First-principles data

| compound | space group | system | theory | remark | total magnetic moment per atom [μB per atom] | expt. |
|---|---|---|---|---|---|---|
| Fe4Ni5 intermetallic | I4/m | at 15 GPa | PBEsol | - | 1.43 | - |
| β-RbCrCl3 | - | - | rev-vdW-DF2 | - | 0.80 | - |
| Co2PtNiN | P4/mmm | at 10 GPa | PBEsol | - | 0.74 | - |
| CeZnPO | R-3m | -0.75% biaxial strain in the (10-10) plane | PBEsol | - | 0.25 | - |
| Tl2MnGeTe4 | I-42m | - | WC | - | 0.00 | - |
| VCu8 intermetallic | I4/mmm | - | r2SCAN+D3(BJ) | not the ground state | 0.31 | - |
| Cu2MnSiS3Se | Cm | at 7.5 GPa | PBEsol+SOC | - | 0.62 | - |
| MnAu5Al intermetallic | P4/mmm | - | HSE06 | - | 0.00 | - |
| Mn4Fe4Co intermetallic | I4/mmm | - | PBEsol | - | 1.56 | - |
| Mn2PtAl3 intermetallic | Pmmm | spins up-down-up-down | HSE06 | - | 0.00 | - |
| CoNi3 intermetallic | P-6m2 | +1.5% biaxial strain in the (0001) plane | PBEsol | - | 0.88 | unstrained CoNi3 (alloy, Fm-3m): saturation moment per atom = 0.9625 μB (magnetic induction) |
| TiVS2Se2 | P-3m1 | - | rVV10 | - | 0.13 | - |
| MnAu4Mg3 intermetallic | I4/mmm | - | PBEsol | - | 0.50 | - |
| VPd6In intermetallic | P4/mmm | at 2.5 GPa | HSE06 | - | 0.13 | - |
| RuNiCo4 intermetallic | C2/m | - | HSE03 | - | 1.76 | - |
| Mg2ScNi9 | R-3m | +2% biaxial strain in the (0001) plane | GAM | - | 0.25 | - |